DFT results

DFT-PBE gives CrSi2 [P6_422] a volume of 11.9 Å³ per atom. As measured, it has a volume of 12.02 Å³/atom (diffraction).
DFT-PBE predicts that TaBi [P4/nmm] has a magnetic moment of 0.00 μB per atom.
DFT (r2SCAN) predicts that AgAlS2 [P3m1] has a volume of 18.4 Å³ per atom. In experiments on it, the volume is 18.14 Å³/atom (diffraction).
DFT (r2SCAN) gives Ti6PtGe [Pm-3] (remark: the magnetic order is undecided) a largest atomic moment of 0.06 μB, a magnetisation of 0.05 T, a size of the spin polarisation at Fermi level of 11 % and a lead of parallel spins over the best other order of 1 meV per magnetic atom.
DFT-PBE gives UBeSi [P6_3/mmc] a largest atomic moment of 1.79 μB, a magnetisation of 0.49 T, a size of the spin polarisation at Fermi level of 88 % and a lead of parallel spins over the best other order of 13 meV per magnetic atom.
hybrid DFT (HSE06) gives TaOF3 [I4/m] a calculated band gap of 5.80 eV.
LAK gives Na5ZnSiP [P-6m2] a volume of 21.4 Å³ per atom.
DFT (r2SCAN) predicts that Ba4CoTi3O11 [I4mm] has a magnetic moment of 0.00 μB per atom.
r2SCAN+U predicts that Ra2FePdO6 [R3m] has a volume of 14.2 Å³ per atom.
DFT (r2SCAN) gives CsMnAu4 [P-6m2] a formation energy of -0.17 eV per atom.
DFT (r2SCAN) gives Ba2Pd4Ag3In3 [Pmm2] a magnetic moment of 0.00 μB per atom.
DFT-PBE gives La4Zr3O12 [P-1] a magnetic moment of 0.00 μB per atom.
DFT (r2SCAN) gives Mn3CrSe4 [Pmn2_1] a magnetic moment of 0.12 μB per atom.
r2SCAN+U predicts that MnScTiO4 [Cmc2_1] has a volume of 10.8 Å³ per atom.
hybrid DFT (HSE06) predicts that Li6Ba10W5O28 [I-4] has a calculated band gap of 4.25 eV.
hybrid DFT (HSE06) predicts that KTeF7 [Cmcm] has a calculated least direct gap of 5.78 eV.
DFT (r2SCAN) gives LuAlCO [P6_3mc] a formation energy of -1.88 eV per atom.
DFT (r2SCAN) predicts that MgCd3(CO3)4 [R-3] has a magnetic moment of 0.00 μB per atom.
DFT (r2SCAN) predicts that Ti2VSi6 [Cmcm] has a volume of 13.7 Å³ per atom.
r2SCAN+rVV10 gives EuInAlS4 [Ama2] a volume of 23.6 Å³ per atom.
r2SCAN+U gives CaNiF5 [C2/m] a density of 2.94 g/cm³ and an energy above competing phases of 71 meV/atom.
r2SCAN+rVV10 predicts that NaSbS2 [C2] has a formation energy of -0.81 eV per atom.
DFT (r2SCAN) predicts that Gd2Re2Ge2C [C2/m] has a formation energy of -0.56 eV per atom.
hybrid DFT (HSE06) predicts that LuMgV2O6 [P1] has a largest atomic moment of 1.46 μB, a magnetisation of 0.33 T and a lead of parallel spins over the best other order of 0.0 meV per magnetic atom.